Calculations on Pb₃O₂I₂ (space group C2/m) with r²SCAN+rVV10 yield an enthalpy of formation of -1.05 eV atom⁻¹.
Calculations on NaVMoO₆ (space group P2₁/m) with r²SCAN+rVV10 yield an enthalpy of formation of -2.35 eV atom⁻¹.
With DFT (r2SCAN), we obtain for KNaBa₂V₂O₈ (space group P-3m1) an enthalpy of formation of -2.82 eV atom⁻¹.
Calculations on WReSi₃ (space group P4/nmm) with DFT (r2SCAN) yield an enthalpy of formation of -0.23 eV atom⁻¹.
With DFT (r2SCAN), we obtain for LiAlO₂ (space group I4₁/amd) an enthalpy of formation of -2.94 eV atom⁻¹. Experiment gives LiAlO2 (P41212) a formation enthalpy of -1190 kJ/mol, or -3.08 eV/atom (298 K, Kubaschewski's thermochemical tables).
Calculations on TiSnO₄ (space group I4₁md) with DFT (r2SCAN) yield an enthalpy of formation of -2.56 eV atom⁻¹.
With DFT (r2SCAN), we obtain for Cu3CdGaS4 (space group Fmm2) an enthalpy of formation of -0.47 eV atom⁻¹.
With DFT (r2SCAN), we obtain for Ca(H₂PO₂)₂ (space group C2/c) an enthalpy of formation of -1.62 eV atom⁻¹. When Ca(H2PO2)2 (C2/c) is measured, the formation enthalpy is -1752.7 kJ/mol (single crystal, 298 K).
Calculations on Na₃SiHS₃ (space group R3m) with DFT (r2SCAN) yield an enthalpy of formation of -1.06 eV atom⁻¹.
Calculations on příbramite (CuSbSe2) (space group Pnma) with DFT (PBE) yield an enthalpy of formation of -0.21 eV atom⁻¹. In experiments on CuSbSe2 (Pnma), the formation enthalpy is -98.5 kJ/mol (298 K, EMF).
Calculations on NiPtAl₂ (space group P2₁) with DFT (r2SCAN) yield an enthalpy of formation of -0.87 eV atom⁻¹.
With DFT (r2SCAN), we obtain for Ru₃ZnGaAl₃ (space group P4mm) an enthalpy of formation of -0.54 eV atom⁻¹.
Calculations on HfAsTe (space group Immm) with r²SCAN+rVV10 yield an enthalpy of formation of -0.93 eV atom⁻¹.
Calculations on AgH (space group F-43m) with r²SCAN+rVV10 yield an enthalpy of formation of 0.20 eV atom⁻¹.
Calculations on ZrSnS₃ (space group Pnma) with DFT (PBEsol) yield an enthalpy of formation of -1.15 eV atom⁻¹.
Calculations on LaRhP (space group I41md) with r²SCAN+rVV10 yield an enthalpy of formation of -1.40 eV atom⁻¹.
With r²SCAN+rVV10, we obtain for SrBr2 (space group Pnma) an enthalpy of formation of -2.41 eV atom⁻¹. Experiment gives SrBr2 (P4/n) a formation enthalpy of -171 kcal/mol (298 K).
Calculations on TlHfS₂ (space group P3m1) with r²SCAN+rVV10 yield an enthalpy of formation of -1.34 eV atom⁻¹.
Calculations on I-Cu₂WS₄ with r²SCAN+rVV10 yield an enthalpy of formation of -0.52 eV atom⁻¹.
With DFT (r2SCAN), we obtain for La₂NiGa (space group Amm2) an enthalpy of formation of -0.42 eV atom⁻¹.
Calculations on Li₄TiS₄ (space group I-4) (spin polarization neglected) with r²SCAN+rVV10 yield an enthalpy of formation of -1.44 eV atom⁻¹.
Calculations on NbRuBi (space group I4mm) with r²SCAN+rVV10 yield an enthalpy of formation of -0.10 eV atom⁻¹.
With DFT (r2SCAN), we obtain for TbScH4 (space group P4/mmm) an enthalpy of formation of -0.76 eV atom⁻¹.
Calculations on Ba₃BiAlO₃ (space group P2₁/m) with DFT (r2SCAN) yield an enthalpy of formation of -2.54 eV atom⁻¹.
Calculations on Ti5Ga2C4 (space group R-3m) with DFT (r2SCAN) yield an enthalpy of formation of -0.84 eV atom⁻¹.
With DFT (r2SCAN), we obtain for MgSc₂O₄ (space group Fd-3m) an enthalpy of formation of -3.56 eV atom⁻¹.
With DFT (r2SCAN), we obtain for Sc₃CdO (space group Pm-3m) an enthalpy of formation of -1.52 eV atom⁻¹.
With DFT (r2SCAN), we obtain for HoIrSi₃ (space group I4mm) an enthalpy of formation of -0.81 eV atom⁻¹.
Calculations on PaRu (space group Cmcm) with DFT (PBE) yield an enthalpy of formation of -0.58 eV atom⁻¹.
With r²SCAN+rVV10, we obtain for Ca₄Bi₂Te (space group Pbam) an enthalpy of formation of -1.21 eV atom⁻¹.
Calculations on Pt5Si (space group I4/mcm) with DFT (r2SCAN) yield an enthalpy of formation of -0.31 eV atom⁻¹.
Calculations on Ti₃Nb₂Ge₃ (space group P2₁/m) with DFT (r2SCAN) yield an enthalpy of formation of -0.65 eV atom⁻¹.